First-principles data

* Sr2Cu(BO3)2 (space group P21/c): r²SCAN+U atomic volume 12.3 Å^3/atom [expt.: volume = 12.26 Å³/atom (diffraction)]
* Na3Ca3AlAs4 (space group P63mc, hexagonal): HSE06 atomic volume 25.1 Å^3/atom [expt.: volume = 25.07 Å³/atom (diffraction)]
* zircon-type LuVO4 (space group I41/amd, tetragonal): HSEsol atomic volume 12.5 Å^3/atom [expt.: volume = 12.80 Å³/atom (298 K, diffraction)]
* Ta2N (space group P-3m1, trigonal): r2SCAN atomic volume 13.3 Å^3/atom
* MgAl2Te2S2 (space group R-3m, rhombohedral): r²SCAN+rVV10 atomic volume 26.1 Å^3/atom
* Ag2I3Br (space group P-1): r²SCAN+rVV10 atomic volume 31.1 Å^3/atom
* HfZr2N4 (space group Cmcm, orthorhombic): r2SCAN atomic volume 12.2 Å^3/atom
* Ta3Co3C (space group Fd-3m): PBEsol atomic volume 12.5 Å^3/atom
* Ba2NbVO6 (space group I4/mmm, tetragonal): r2SCAN atomic volume 13.2 Å^3/atom
* YMoN3 (space group Pna21): r2SCAN atomic volume 12.2 Å^3/atom
* YAuS2 (space group P63/mmc, hexagonal): HSE06 atomic volume 26.9 Å^3/atom
* Mg2PN3 (space group Cmc21): r²SCANh atomic volume 10.7 Å^3/atom [expt.: volume = 10.87 Å³/atom (diffraction)]
* Na2MgGeO4 (space group I-4, tetragonal): r2SCAN atomic volume 13.1 Å^3/atom
* CeCuSi (space group P63/mmc, hexagonal): r2SCAN atomic volume 20.5 Å^3/atom [expt.: volume = 20.44 Å³/atom (diffraction)]
* Ti5NbC3 (space group C2/m, monoclinic): r2SCAN atomic volume 13.3 Å^3/atom
* Cu4TiS4 (space group I-42m, tetragonal): r2SCAN atomic volume 17.2 Å^3/atom
* Hf3InN (space group Cmcm): r2SCAN atomic volume 17.7 Å^3/atom
* pyrochlore Gd2Ti2O7: r2SCAN atomic volume 12.0 Å^3/atom
* Al2CTe (space group I-42d): r²SCAN+rVV10 atomic volume 18.6 Å^3/atom
* SrLaZnRuO6 (space group Pc, monoclinic): r²SCAN+rVV10 atomic volume 12.2 Å^3/atom
* In3SbTe2 (space group Immm, orthorhombic): r²SCAN+rVV10 atomic volume 28.8 Å^3/atom
* Pd2InO4 (space group I41/a, tetragonal): r²SCAN+rVV10 atomic volume 11.2 Å^3/atom
* NiRu3Ga4 (space group Pmmm): r2SCAN atomic volume 13.2 Å^3/atom
* Cu3FeS8 (space group R-3): r²SCAN+rVV10 atomic volume 15.1 Å^3/atom